Calculated properties

Within PET-OMat-S (machine-learned potential), TaW5N6 [Pm] (+1.6% biaxial strain parallel to (001)) is found to have a cell volume per atom of 10.6 A^3/atom.

Mo2Ru2CP3 [P3m1] (+0.75% biaxial strain parallel to (0001)) was studied in PET-MAD-S 1.6 (machine-learned potential), where its cell volume per atom equals 13.2 A^3/atom.

Cr4TiVC4 [C2/m] was studied in GGA-PBE, where its cell volume per atom equals 9.8 A^3/atom.

LaBiSc2O6 [R32] (at a pressure of 7.5 GPa) was studied in GGA-PBEsol, where its cell volume per atom equals 12.5 A^3/atom.

LuPb2AsO6 [P4/mmm] was studied in PET-MAD-S 1.6 (machine-learned potential), where its cell volume per atom equals 13.4 A^3/atom.

Cu6SeS5 [P3m1] was studied in GGA-PBE, where its cell volume per atom equals 17.7 A^3/atom.

PdNi2 [Immm] (+2% biaxial strain parallel to (010)) was studied in MEAM (force field), where its cell volume per atom equals 12.6 A^3/atom.

WO3 [Cmcm] was studied in PBE+D3(BJ), where its cell volume per atom equals 16.3 A^3/atom. In the lab, WO3 (P21/c) shows a volume of 13.22 Å³/atom (diffraction).

Within GGA-PBEsol, Pd3As [I-4] (+1% biaxial strain parallel to (001)) is found to have a cell volume per atom of 15.0 A^3/atom.

MgNb2O6 [P42/mnm] (-1% biaxial strain parallel to (001)) was studied in MACE-MPA-0 (machine-learned potential), where its cell volume per atom equals 11.7 A^3/atom. When unstrained MgNb2O6 (Pbcn) is measured, the volume is 11.31 Å³/atom (diffraction).

Within GGA-PBE, Ta4WMoC6 [P3m1] is found to have a cell volume per atom of 10.9 A^3/atom.

NiMn [R-3m] (-1.5% biaxial strain parallel to (0001)) was studied in DFT-LDA, where its cell volume per atom equals 9.8 A^3/atom. Measurements on unstrained NiMn (P4/mmm) find a volume of 11.89 Å³/atom (diffraction).